PBE predicts that Al₂Zn₃Ge₃N₈ (space group Cmm2, no. 35) (+0.75% equibiaxial strain in (001)) has a density of states within about 0.4 eV of the Fermi level of 0.024 states/eV per atom.
Measurements on TiZn3 (Pm-3m) find a = 3.94 Å (cubic). PBE gives L12 TiZn3 (space group Pm-3m) a density of 6.719 g/cm³, a mean distance to the nearest neighbour of 2.773 Å, a lattice constant a of 3.921 Å and a mean distance from the Ti site to its 12 nearest neighbours of 2.773 Å.
MACE-MPA-0 (machine-learned potential) gives intermetallic TmYAg₂ (space group Fm-3m, no. 225) (biaxially strained by +1.5% in the (111) plane, cell otherwise fixed) an energy relative to the unstrained cell of 4.848 meV/atom and a mean in-plane stress, positive in tension of 2.108 GPa.
PBE+D3(BJ) predicts that WTaS₂Se₂ (space group P3m1, no. 156) (+3% equibiaxial strain in (0001)) has a density of states within about 0.2 eV of the Fermi level of 0.436 states/eV per atom, an energy relative to the unstrained cell of 24.99 meV/atom and a mean in-plane stress, positive in tension of 6.726 GPa.
PBEsol predicts that the scandium indium nitride ScInN₂ (space group P4/mmm, no. 123) (uniaxial strain ε = -1% along [110]) has a calculated band gap of 0.58 eV.
PBE gives the titanium vanadium molybdenum nitride TiVMoN₃ (space group P3m1, no. 156) (pressure: 6 GPa) a calculated band gap of 0.00 eV.
PET-OMat-S (machine-learned potential) gives Co4C2AsCl (space group P-6m2) (at 4 GPa) a volume of 10.8 Å³ per atom.
PBE gives a 2D form of titanium tin sulfide TiSnS₄ (-3% in-plane biaxial strain) a mean distance to the nearest neighbour of 2.463 Å, a height between the outermost atoms of 2.995 Å, a shortest distance from S to its first shell of neighbours of 2.436 Å and a longest distance from S to its first shell of neighbours of 2.589 Å.
PET-OMat-S (machine-learned potential) predicts that intermetallic ReGa₂ (space group P6₃/mmc, no. 194) has a formation energy of 0.30 eV per atom.
In experiments on unstrained FeAsS (P21/c), the band gap is 0.78 eV. r2SCAN predicts that arsenopyrite iron sulfarsenide (-0.75% equibiaxial strain in (001)) has a calculated smallest direct gap of 0.991 eV.
PBEsol gives the scandium zinc aluminum oxide ScZnAlO₄ (space group R3m, no. 160) (-1% equibiaxial strain in (0001)) a lattice constant a of 3.182 Å, a lattice constant c of 25.44 Å, a density of 4.495 g/cm³, a mean distance to the nearest neighbour of 1.920 Å, a shortest distance from O to its first shell of neighbours of 1.837 Å and a longest distance from O to its first shell of neighbours of 2.114 Å.
PBE+D3(BJ) predicts that vanadium dichloride (VCl₂) (space group C2/m, no. 12) has a volume of 20.2 Å³ per atom.
PBE+D3(BJ) predicts that TiPtS2Se2 (space group C2/m) has a formation energy of -0.76 eV per atom.
PET-OMat-S (machine-learned potential) predicts that Ta2NbC3 (space group P-62c) has a volume of 12.3 Å³ per atom.
PBEsol predicts that the indium aluminum oxide InAlO₃ (space group R-3, no. 148) has a hole mass (harmonic mean over directions) of 2.026 m_e, a shear modulus (Hill average) of 91.17 GPa, a Young's modulus (Hill average) of 237.2 GPa, an elastic constant C11 of 352.4 GPa and an elastic constant C12 of 152.3 GPa.
rev-vdW-DF2 predicts that ZrSSe (space group P3m1, no. 156) has an elastic constant C33 of 41.18 GPa and an elastic constant C44 of 11.46 GPa.
PBE predicts that B1 carborundum (+2% equibiaxial strain in (001)) has a density of states within about 0.2 eV of the Fermi level of 0.160 states/eV per atom, a mean Fermi velocity of 5.125 10⁵ m/s, an energy relative to the unstrained cell of 7.920 meV/atom and a mean in-plane stress, positive in tension of 7.777 GPa.
HSE06 predicts that Pb₄S₃Se (space group R-3m, no. 166) (biaxially strained by -4.5% in the (0001) plane, cell otherwise fixed) (remark: doubtful: it includes the strain energy of another functional's geometry) has an energy relative to the unstrained cell of 80.32 meV/atom.
Measurements on GaAlO3 (alloy, R-3c) find a band gap of 6.45 eV (film, XPS energy-loss onset). HSE06@PBE predicts that the gallium aluminum oxide GaAlO₃ (space group R3c, no. 161) (uniaxial strain ε = -2% along [0001]) has a calculated band gap of 5.38 eV.
rev-vdW-DF2 gives B₂NP (space group P-6m2, no. 187) (constrained to the B₂NAs lattice) a lowest optical phonon at the zone centre (negative if imaginary) of 54.16 cm⁻¹.
optB88-vdW predicts that the hafnium molybdenum oxide HfMoO₅ (space group I4mm, no. 107) (constrained to the WMoO₅ lattice) has a calculated smallest direct gap of 1.016 eV.
LDA predicts that the scandium aluminum nitride Sc₅Al₂N₇ (space group C2/m, no. 12) has a calculated smallest direct gap of 1.199 eV.
In experiments on Ge (Fd-3m), the Poisson's ratio is 0.27 (298 K), the microindentation hardness is 800 kgf/mm² (single crystal), the longitudinal speed of sound is 5400 m/s (low frequency), the transverse speed of sound is 3.207 km/s (cubic, 0 K) and the Debye temperature is 375 K (single crystal, from elastic constants, measured elastic constants). r2SCAN predicts that diamond-cubic Ge (space group Fd-3m) has a Poisson's ratio (Hill average) of 0.200, a Vickers hardness (empirical estimate) of 8.302 GPa, a longitudinal speed of sound in a polycrystal of 5.278 km/s, a transverse speed of sound in a polycrystal of 3.231 km/s and an elastic Debye temperature of 374.0 K.
PBEsol predicts that the hafnium vanadium nitride HfVN₂ (space group P4/mmm, no. 123) (remark: not the ground state) has a density of states within about 0.2 eV of the Fermi level of 0.738 states/eV per atom, a mean Fermi velocity of 3.727 10⁵ m/s, a spin polarisation near the Fermi level of 46.10 % and a largest spin moment on one atom of 1.027 μB.
r²SCAN+rVV10 gives GeSb₂S₄ (space group I-4m2, no. 119) a density of 4.636 g/cm³, a mean distance to the nearest neighbour of 2.691 Å, a lattice constant a of 5.439 Å, a lattice constant c of 10.76 Å and a shortest distance from Ge to another atom of 2.669 Å.
HSE03 gives lithium orthotitanate (Li₄TiO₄) (space group Cmcm, no. 63) (uniaxial strain ε = -1% along [001]) (remark: doubtful: the step to a band edge, which was taken from another method's bands, may not hold here) a calculated smallest direct gap of 6.062 eV.
PBEsol predicts that intermetallic AgCuAl (space group Imm2, no. 44) (pressure: 6 GPa) has a lattice constant a of 2.981 Å, a lattice constant b of 3.191 Å, a lattice constant c of 8.547 Å, a density of 8.103 g/cm³, a mean distance to the nearest neighbour of 2.558 Å and a shortest distance from Ag to its first shell of neighbours of 2.658 Å.
LDA gives the hafnium tin oxide Hf₃SnO₈ (space group P-4m2, no. 115) a density of 10.09 g/cm³, a mean distance to the nearest neighbour of 2.036 Å, a lattice constant a of 3.532 Å, a lattice constant c of 10.32 Å and a mean distance from the Sn site to its 8 nearest neighbours of 2.210 Å.
PBEsol gives ZrTaTi2Si4 (space group Cmmm) a lattice constant a of 7.346 Å, a lattice constant b of 8.931 Å, a lattice constant c of 3.754 Å, a density of 6.476 g/cm³, a mean distance to the nearest neighbour of 2.617 Å and a shortest distance from Ti to its first shell of neighbours of 2.629 Å.
MACE-MPA-0 (machine-learned potential) gives TaNbSe5 (space group Cm) (+3% uniaxial strain along [001], other dimensions held) an energy relative to the unstrained cell of 1.581 meV/atom and a uniaxial stress, positive in tension of 0.458 GPa.
As measured, unstrained GaAs (F-43m) has a volume of 22.59 Å³/atom (diffraction). GFN1-xTB (tight binding) gives zinc blende gallium(III) arsenide (space group F-43m, no. 216) (-1.6% equibiaxial strain in (001)) a volume of 23.7 Å³ per atom.
LDA gives AgIn3 (space group I4/mmm) (-2% biaxial strain in the (001) plane) a density of states within about 0.2 eV of the Fermi level of 0.420 states/eV per atom, a mean Fermi velocity of 12.51 10⁵ m/s, an energy relative to the unstrained cell of 5.683 meV/atom and a mean in-plane stress, positive in tension of -1.501 GPa.